Simulation summary

Ti2N in P-3m1 by RPA@r2SCAN => formation enthalpy -1.29 eV atom⁻¹; vs measured: Ti2N (P42/mnm): formation enthalpy = -397.4 kJ/mol (handbook value quoted as experimental)
Ba3OTe2 in P-3m1 by HSE06 => calculated E_gap 2.02 eV
Ti3NiPd2Ge3 in Amm2 by PET-OMat-S (machine-learned potential) => formation enthalpy -0.66 eV atom⁻¹
AgAlSiSe4 in I-4, +1% uniaxial strain parallel to [001] by PBEsol+SOC => calculated Eg^dir 1.987 eV